Computed values

CdGeAsP (I2₁2₁2₁) by a fit to the RPA's screening (on r2SCAN's bands) → screening parameter 1.20 Å⁻¹
Zr₅Bi (Cmmm) by DFT-r2SCAN → maximum local magnetic moment 0.14 μ_B, volume magnetization μ0M 0.03 T, absolute value of the spin polarization at EF 7 %, energetic preference for ferromagnetism over the lowest-lying alternative ordering 4 meV per magnetic atom
La₄Ti₃O₁₂ (R3̄) by DFT-HSE06 → magnetic moment per atom 0.00 μ_B/atom
Nb₅Te₄ (I4/m), (100) face by DFT-r2SCAN → vacuum work function 4.05 eV
germanium ditelluride (I4̄2d) by the Wannier-Mott model (on r2SCAN's masses and permittivity) → exciton binding energy in the hydrogenic Wannier model 0.0229 eV, exciton radius in the hydrogenic Wannier-Mott model 28.8 Å
Sc₂Ni₂Cd₃ (Cmmm) by DFT-r2SCAN → mass per unit volume 7.07 g/cm3, energy above the convex hull of competing phases 9 meV/atom, cohesive energy per atom 3.28 eV/atom, electronic density of states at the Fermi level N(EF) 0.44 per eV per atom
ordered Mg₀.₇₅Zn₀.₂₅S (I4̄2m) by DFT-r2SCAN → lattice contribution to the thermal conductivity along a at 300 K (Boltzmann transport, r2SCAN functional) 16.63 W/mK, κph(300 K) parallel to b from the Peierls–Boltzmann equation at the r²SCAN level 16.63 W/mK, lattice thermal conductivity κL in the c direction at 300 K from the phonon BTE with the r2SCAN functional 15.20 W/mK, thermal-conductivity-weighted median phonon mean free path at 300 K from r2SCAN BTE calculations 91.5 nm, r2SCAN-BTE orientationally averaged lattice thermal conductivity at 300 K in the isotopically pure limit 16.95 W/mK, fractional four-phonon contribution to the inverse lifetime of heat-carrying phonons at 300 K from Boltzmann transport theory at the r2SCAN level 8.6 %
Fe₃Al₂Si₄ (Cmcm) by DFT-r2SCAN → unscreened plasma frequency ωp from the r²SCAN functional 3.20 eV, r2SCAN resistivity of a square wire of width 8 nm at 300 K 9.7 micro-ohm cm, phonon contribution to the resistivity at 77 K (Ziman formula, r2SCAN meta-GGA) 1.63 micro-ohm cm, electron transport lifetime τtr at 300 K (Drude model, r2SCAN) 26.0 fs, r2SCAN phonon-limited TCR at 300 K 0.407 % per K, ratio of the largest to the smallest principal resistivity 31.43
K₂ZnTe₂ (Ibam) by DFT-HSE06 → calculated bandgap 2.89 eV; vs expt.: band gap 3.0 eV (powder, optical)
ordered Mn₂Ga₀.₅Al₂.₅ (C2/m) by r2SCAN, from the optical spectrum → Drude plasma frequency 4.01 eV
Ti₁₀Si₃As₃ (P6̄2m), (112̄2) face by DFT-r2SCAN → surface formation energy 1.85 J m⁻²
Y₂CuGaGe₂ (P6̄m2) by DFT-r2SCAN → magnetic moment per atom 0.00 μ_B/atom
Er₄GaS₂ (Cmcm) by r2SCAN, harmonic → lowest Γ-point optical phonon frequency (r2SCAN, negative if imaginary) 20 1/cm, r2SCAN maximum zone-center phonon frequency without the nonanalytic correction 311 1/cm, r2SCAN frequency of the softest cell-doubling mode (imaginary shown as negative) 18 1/cm, most negative vibrational frequency with the r2SCAN meta-GGA (0 if all frequencies are real) 0 1/cm, maximum phonon frequency (r2SCAN) 313 1/cm, mean vibrational frequency from the r²SCAN functional 156 1/cm
Al₂Se₅ (C2/m), (201̄) face by r2SCAN+rVV10 → surface formation energy 0.14 J m⁻²
Sc₆SbSe₄ (Cmcm), gap: HSE06, wavelength: 365, period: 100, width: 30, height: 150 by Meep, on PBEsol → wire-grid PER at 365 nm 17.3 dB, transmission of the wire grid at 365 nm 68 %
ZrTiTe4 (P2/m) by the Boltzmann equation for a metal (on r2SCAN's electron-phonon coupling, with PBEsol's spin-orbit correction) (remark: relaxed again to a volume 9% larger than its try's) → conduction-electron mean free path at 300 K calculated with r2SCAN plus any correction for spin-orbit interaction 3.4 nm, ρph(300 K) from r2SCAN with any SOC correction 189.42 micro-ohm cm
Cu6TaNbTe8 (P-4m2), (102) surface by r2SCAN+rVV10 (remark: perhaps lowered by a distortion) → surface formation energy 0.69 J m⁻²
MnCo₂Ni₈ (C2/m) by DFT-r2SCAN → magnetic moment per atom 1.18 μ_B/atom
ordered Mg₀.₇₅Zn₀.₂₅Te (P4̄3m) by DFT-r2SCAN → high-frequency dielectric constant 5.57
Na₂Ga₂GeS₆ (Fdd2) by DFT-r2SCAN → magnetic moment per atom 0.00 μ_B/atom
ordered Mg₀.₇₅Hg₀.₂₅O (Pmn2₁), (210) face by r2SCAN+rVV10 → surface formation energy 1.31 J m⁻²
DyAl (Pm3̄m) by DFT-r2SCAN → 300 K resistivity of 8-nm-wide square nanowires from r2SCAN, corrected for spin-orbit interaction where applicable 47.4 micro-ohm cm, τ_Drude (300 K, r2SCAN, SOC-corrected where applicable) 14.2 fs, ρph(77 K) from Ziman's formula (r2SCAN, with any SOC correction) 4.50 micro-ohm cm, unscreened plasma frequency ωp from the r²SCAN functional 3.89 eV, relative increase in electron-phonon resistivity with temperature at 300 K in r²SCAN (spin-orbit correction included, if any) 0.352 % per K, resistivity anisotropy ρ_max/ρ_min (r2SCAN, with any spin-orbit correction) 1.00
ScGaO₃ (P6₃cm) by r2SCAN+rVV10, an upper bound → stabilisation energy of the polar phase relative to the non-polar reference 2.9 meV/atom, polarisation reversal barrier 2.9 meV/atom
In₅P₃S₃ (Cm), temperature: 900, bands: hse06, carriers: electrons, doping: 19 by perturbation theory (r2SCAN) → ε∞ used in AMSET 7.3
Ba₂ZnO₃ (C2/c) by TASK → calculated direct–fundamental bandgap difference (TASK) 0.01 eV
HgIn₄Te₃ (P2/c) by r2SCAN+rVV10 → bulk modulus K 40 GPa
ScAsS (Pnma), (210) surface by DFT-r2SCAN → E_vac − E_VBM 5.34 eV
barium hexafluorosilicate (R3̄m), temperature: 300 by DFT-HSE06 → lattice thermal conductivity (LTC) along the highest-LTC direction, HSE06-BTE, 300 K 2.80 W/mK, HSE06-BTE average κ_lat at 300 K with no isotope scattering 2.17 W/mK, relative contribution of four-phonon processes to the scattering of heat-carrying modes at 300 K, from the Boltzmann transport equation with HSE06 36.8 %, phonon MFP at 50% of cumulative κL at 300 K from the HSE06 Boltzmann transport equation 5.8 nm, HSE06 lattice thermal conductivity in the a direction at 300 K from the phonon BTE 1.84 W/mK, HSE06 phonon thermal conductivity in the b direction at 300 K from Boltzmann transport theory 1.84 W/mK
AlVO4 (P-1) by DFT-HSE06 → highest zone-centre vibrational wavenumber from HSE06, excluding the LO shift 1089 1/cm, band strength A of the most intense infrared absorption with the HSE06 hybrid functional 783 km/mol per formula unit, HSE06 total integrated infrared absorption intensity per unit volume 87.75 km/mol per Å³, HSE06 IR intensity ratio I_max/ΣI 13 %
ordered Hf₁.₅Ti₀.₅InC (P3m1) by DFT-r2SCAN → shear modulus of elasticity 101 GPa, Young's modulus E 244 GPa
MgZn₂Te₃ (Cmc2₁) by DFT-r2SCAN → mass per unit volume 4.91 g/cm3, energy above the convex hull of competing phases 14 meV/atom, cohesive energy per atom 2.63 eV/atom
CuGePS (Pca2₁) by r2SCANh → magnetic moment per atom 0.00 μ_B/atom